Lattice constant a, by material and method

Zn2Mo3O8 (P63mc). Calculations give 5.741 Å with HSE06, 5.764 Å with r²SCAN and 5.742 Å with PBE0. In the lab it is 5.776 Å (synchrotron powder diffraction), 5.784 Å (single crystal, single-crystal X-ray diffraction) and 5.782 Å (293 K, diffraction).

HfNCl (R-3m). Calculations give 3.579 Å with HSE06 and 3.564 Å with PBE+D3(BJ). Measurements give 3.58 Å (beta (SmSI-type), hexagonal setting, powder XRD) and 3.577 Å (single crystal, single-crystal X-ray diffraction).

Bi2O2Se (I4/mmm). Calculations give 3.847 Å with LDA, 3.876 Å with PBE0 and 3.926 Å with GGA-PBE. In the lab it is 3.88 Å (tetragonal layered).

FeSi-type OsSi. Calculations give 4.74 Å with HSE06, 4.721 Å with LDA and 4.749 Å with GGA-PBEsol. In the lab it is 4.729 Å and 4.728 Å (powder).